Formula, Space group, Functional, Bulk modulus [GPa], measured
TlSc₂InTe₄, "R-3m, No. 166", r²SCAN+rVV10, 37, -
ScInTe₂, "R-3m, No. 166", r2SCAN meta-GGA, 34, -
CeHfSi₂O₈, "I-4m2, No. 119", r2SCAN meta-GGA, 201, -
CuScHf3Ge4Se12, R3m, r²SCAN+D4, 32, -
TlPd3O4, Fm-3m, r2SCAN meta-GGA, 161, -
InAs, Pbam, r2SCAN meta-GGA, 54, InAs (F-43m): bulk modulus = 58 GPa
K27NaLi4Si32, R3, r2SCAN meta-GGA, 19, -
KNaAl₂Te₂S₂, "P-1, No. 2", r²SCAN+rVV10, 22, -
GdAg7ZnSn3Te4Se8, P1, r2SCAN meta-GGA, 37, -
KTi₃Sb₅, "P6/mmm, No. 191", r²SCAN+rVV10, 35, -
fresnoite-type Rb₂V₃O₈, -, r²SCAN+U, 39, -
Y3Ge5Br, Pmmn, DFT (PBEsol), 68, -
La₃Ni₃Sb₄, "I-43d, No. 220", r2SCAN meta-GGA, 77, -
LaPaNi₂Si₂, "P-3m1, No. 164", r2SCAN meta-GGA, 118, -
ScZr₃C₃, "P2/m, No. 10", r²SCAN+rVV10, 164, -
CsInO₂, "Pna2₁, No. 33", r2SCAN meta-GGA, 47, -
Ca4Sn3Te7, R-3m, r²SCAN+rVV10, 44, -
Li₄Ca₂Si₂S₃, "R-3m, No. 166", r2SCAN meta-GGA, 51, -
AgCd₃O₄, "Pm-3m, No. 221", r2SCAN meta-GGA, 149, -
CaTmAu2, Fm-3m, r2SCAN meta-GGA, 81, -
Hf₂Zr₆C₇, "Fm-3m, No. 225", r2SCAN meta-GGA, 213, -
Zr₉SnTe₁₇, "P3m1, No. 156", r2SCAN meta-GGA, 21, -
Cu₄Te₂SeCl, "I-42m, No. 121", r²SCAN+rVV10, 62, -
Na2MoO2F4·H2O, P212121, r²SCAN+rVV10, 26, -